First-principles data

We ran HISS on AgZnAsO4 (space group I-4) and found that its computed band gap is 3.7 eV. We ran r²SCAN on orthorhombic aluminum orthovanadate (space group No. 63) and found that its computed band gap is 3.5 eV. When Cd5S2Se3 (space group R-3m) is calculated with HISS, the computed band gap is 0.9 eV. When tetragonal HfZrAuAg (space group No. 99) is calculated with HISS, the computed band gap is 0.0 eV. We ran r²SCAN on orthorhombic Sc4FeRu3In4 (space group No. 44) (remark: doubtful: a missing or small moment may come from starting with too little spin, or none) and found that its computed band gap is 0.3 eV. We ran r²SCAN on orthorhombic W2IrNi (space group No. 25) and found that its computed band gap is 0.0 eV. When monoclinic Bi3GaP4 (space group No. 6) is calculated with r2SCAN+SOC, the computed band gap is 0.0 eV. We ran HSE on tetragonal AgGa2Zn5 (space group No. 139) and found that its computed band gap is 0.0 eV. When tetragonal LiKSTe4 (space group No. 82) is calculated with HISS, the computed band gap is 1.0 eV. Experiment gives GeO2 (rutile, P42/mnm) a band gap of 4.68 eV. We ran HISS+SOC on pyrite-type germanium oxide and found that its computed band gap is 4.7 eV. When Pb4S3Se (space group I4/mmm) is calculated with HSE, the computed band gap is 0.8 eV. When hexagonal CsIrS2 (space group No. 194) is calculated with optB88-vdW, the computed band gap is 1.2 eV. As measured, CuSiO3 (dehydrated dioptase, R-3) has a band gap of 3.52 eV (powder, 300 K, UV-VIS reflectance). When orthorhombic copper(II) metasilicate (space group No. 51) is calculated with rev-vdW-DF2+U (remark: not the ground state), the computed band gap is 1.9 eV. Measurements on unstrained ZnSe (wurtzite, P63mc) find a band gap of 2.8 eV (0 K, direct). When hexagonal zinc monoselenide (+1% uniaxial strain along [11-20], other dimensions held) is calculated with PBE0, the computed band gap is 3.0 eV. We ran DSH on rhombohedral ordered InSbS1.5Se1.5 (space group No. 160) (-2% biaxial strain in the (0001) plane) and found that its computed band gap is 1.3 eV. When Si3N4 (amorphous) is measured, the band gap is 5.0 eV (approximate value). When β-trisilicon tetranitride is calculated with HSE, the computed band gap is 5.8 eV.